DFT (r2SCAN) predicts that Zr₆Si₂BC (C2/m, #12) (1/1 superlattice) has a mean distance from C to its 6 nearest neighbours of 2.325 Å and a mean distance from B to its 6 nearest neighbours of 2.382 Å.
DFT (r2SCAN) gives ordered Ba₀.₅Sr₀.₅AuSi (P-6m2, #187) (1/1 superlattice) a volume of 25.8 Å³ per atom.
DFT (PBEsol) gives ordered PtSn₀.₅Ge₀.₅O (Pc, #7) (1/1 superlattice) a hole mass (harmonic mean over directions) of 0.981 m_e.
DFT (PBEsol) predicts that Ta₃Au (P4/mmm, #123) has a calculated band gap of 0.00 eV. When Ta3Au (A15, Pm-3n) is measured, the band gap is 0 eV (a metal, no gap).
PET-OMat-S (machine-learned potential) predicts that ordered Ba₀.₇₅Sr₀.₂₅CaSi (Pm, #6) has a formation energy of -0.42 eV per atom.
PET-MAD-S 1.6 (machine-learned potential) gives ordered MgS₀.₅Te₀.₅ (I-42d, #122) a volume of 27.6 Å³ per atom.
DFT (PBEsol) predicts that Nb₂Ir₃Ru₃ (P-3m1, #164) (2/2 superlattice) has a formation energy of -0.37 eV per atom.
r2SCAN+SOC gives VPdIr2Pt2 (Cm) (2 + 2 superlattice) a calculated band gap of 0.00 eV.
DFT (r2SCAN) gives ordered ZrNbAl₀.₅Ga₀.₅ (P4/nmm, #129) (2/2 superlattice) a density of states within about 0.4 eV of the Fermi level of 0.804 states/eV per atom.
PET-OMat-S (machine-learned potential) gives Ge₃SSeTe (Imm2, #44) a formation energy of -0.15 eV per atom.
DFT-LDA predicts that 1T-NbSe₂ has a density of states within about 0.4 eV of the Fermi level of 0.543 states/eV per atom.
SevenNet-0 (machine-learned potential) predicts that Co4NiPt (Pmn21) (2 + 2 superlattice) has a bulk modulus of 200 GPa.
DFT (PBEsol) gives ordered Hf₀.₅Zr₀.₅Te₀.₅Se₀.₅ (Pm, #6) (2/2 superlattice) a formation energy of -1.00 eV per atom.
PET-OMat-S (machine-learned potential) gives InBi (P2₁/m, #11) (2/2 superlattice) (remark: doubtful: it relaxed to a cell whose proportions differ from the given one's by over 8%) a volume of 31.4 Å³ per atom. As measured, InBi (P4/nmm) has a volume of 29.88 Å³/atom (diffraction).
SOGGA gives TaVIr₂ (P4/mmm, #123) (4/4 superlattice) a volume of 14.4 Å³ per atom.
PET-OMAD-S (machine-learned potential) gives AgAl₂S₃Br (Cm, #8) a volume of 23.1 Å³ per atom.